Computed values

formula  symmetry  case  theory  remark  result  measured
Fe2CoNi  Cmcm  (001) surface, 4.1 Å film  DFT (PBE)  -  net moment 2.06 μB per atom  -
silver zinc oxide Ag2ZnO4  I4_1/amd, No. 141  neutral Cu interstitial, calculated in a cell of 28 atoms  DFT (PBEsol)  doubtful: the moment doesn't fit the electron count, so bands are partly filled on this k-mesh  net spin moment of the cell 0.692 μB; largest spin moment on one atom 0.225 μB  -
zirconium aluminum nitride ZrAlN2  P-3m1, No. 164  -  DFT (PBE)  -  density of states within about 0.2 eV of the Fermi level 0.248 states/eV per atom; mean Fermi velocity 6.903 10⁵ m/s  -
thortveitite-type In2Ge2O7  C2/m  (110) surface, 5.3 Å film  HSE06@PBE  doubtful: the step to a band edge, which was taken from another method's bands, may not hold here  computed band gap 3.21 eV  bulk In2Ge2O7 (C2/m): band gap = 4.43 eV
HfTiBN  R3m  Pb substituting for Hf, 1 in 7  DFT (PBE)  -  lattice constant a 3.212 Å; lattice constant c 16.10 Å; mean distance from the doped site to its 6 nearest neighbours 2.480 Å; change in volume per atom 2.581 %  -
AlBN2  P3m1  (11-20) surface, 5.7 Å film  PET-OMat-S (machine-learned potential)  -  surface energy 0.54 J/m²  -
In2GaAlAsP3  Pmm2  -  PBE+D3  -  energy of mixing from In2GaAlAs4 and In2GaAlP4 in the Pmm2 structure 9.107 meV/atom  -
yttrium niobium oxide YNbO4  P2_1, No. 4  neutral O-site vacancy (next to 2 Nb, 3 O and 2 Y), calculated in a cell of 24 atoms  DFT-LDA  -  mean outward shift of the defect site's first shell of neighbours -0.021 Å; largest shift of a host atom 0.092 Å  -
beta-Si3N4(0001)  P6_3/m, No. 176  film thickness 4.4 Å  DFT (PBEsol)  -  ionization potential 5.88 eV  -
tin silicide SnSi5  I-4m2, No. 119  -  DFT-LDA  doubtful: it includes the strain energy of another functional's geometry  energy of formation 0.09 eV per atom  -
Al3Co  -  (111) film, about 11 Å thick, with Ag for the outermost Al  DFT-LDA  -  mean distance to the nearest neighbour 2.482 Å; height between the outermost atoms 8.807 Å; distance from a replaced site to the nearest atom of the rest of the film 2.668 Å  -
AgCu2  P-3m1  (10-10) surface, 11.7 Å film  PBEsol+D3(BJ)  doubtful: it includes the strain energy of another functional's geometry  surface energy 2.05 J/m²  -
Fe3Co2Ni intermetallic  P4/mmm, No. 123  Cu at the Fe position (8-fold site), 16.7% Cu doping, -3% biaxial strain in the (001) plane  DFT (PBE)  doubtful  lattice constant c 8.841 Å  -
PbSn intermetallic  R-3m, No. 166  (11-20)-oriented surface, film thickness 10.2 Å  DFT (PBEsol)  -  work function 3.82 eV  -
CdHgSeTe  P3m1, No. 156  -  DFT-LDA  -  lattice constant a 4.419 Å; lattice constant c 7.232 Å; density 7.054 g/cm³; mean distance to the nearest neighbour 2.661 Å; shortest distance between two atoms 2.610 Å  -
ordered Sb2Se0.5Te2.5(010)  Cm, No. 8  film thickness 8.5 Å  DFT (PBEsol)  -  computed smallest direct gap 0.823 eV  -
magnesium indium aluminum oxide MgInAlO4  R3m, No. 160  (11-20)-oriented surface, film thickness 8.3 Å  PBE+D3(BJ)  -  electron affinity 3.83 eV  -
AuCuSnBi  P3m1  -  DFT (PBE)  -  volume 23.0 Å³ per atom  -
potassium sodium vanadium fluoride KNaVF6  F-43m, No. 216  -  DFT (PBEsol)  -  lattice constant a 8.212 Å  -
monoclinic Cu2GeS3  -  -  DFT (PBEsol)  -  energy of formation -0.37 eV per atom  formation enthalpy = -214 kJ/mol, or -0.369 eV per atom (by electromotive force measurements)
ordered Ge0.5Sn0.5O2(010)  Cmmm, No. 65  film thickness 10.0 Å  HSE06@PBE  -  electron affinity 6.32 eV  -
Cd3SSeTe(100)  Imm2, No. 44  film thickness 6.6 Å  PBE0@PBE  -  ionization potential 6.28 eV  -
SnSiO4  I-4  (100) surface, 7.9 Å film  DFT (PBEsol)  -  electron affinity 5.36 eV  -
Y2PBrCl2  Pmmm, No. 47  -  DFT (PBEsol)  -  energy of mixing from Y2PCl3 and Y2PBr3 in the P4/mmm structure 1.257 meV/atom  -
LuSi2TaO8  I-4, No. 82  neutral Si-site vacancy (site 1 of 2), calculated in a cell of 24 atoms  WC  -  net spin moment of the cell 4 μB; largest spin moment on one atom 0.636 μB  -
TaS2  R-3m  -  PBE+D3(BJ)  -  energy of formation -1.16 eV per atom  TaS2 (phase not stated): formation enthalpy = -354 kJ/mol (298.15 K)
PdNi  R-3m  (10-10) surface, 5.4 Å film  DFT (PBEsol)  -  work function 4.91 eV  -
tantalum vanadium molybdenum oxide TaVMoO8  -  2D slab  DFT (r2SCAN)  doubtful  electron affinity 7.44 eV  -
barium sulfide BaS2  C2/c, No. 15  -  DFT-LDA  -  mean electronic relative permittivity 5.913; long-wavelength refractive index (mean over directions) 2.432  -
PtSb2  P-3m1  (10-10) surface, 10.4 Å film  optB88-vdW  -  density of states within about 0.2 eV of the Fermi level 0.452 states/eV per atom  -
indium aluminum gallium nitride In3AlGa2N6  C2/m, No. 12  -  DFT (PBE)  -  energy of formation 0.07 eV per atom  -
Mg2SnSiN4(100)  I-4, No. 82  film thickness 7.1 Å  DFT (PBE)  -  work function 5.40 eV  -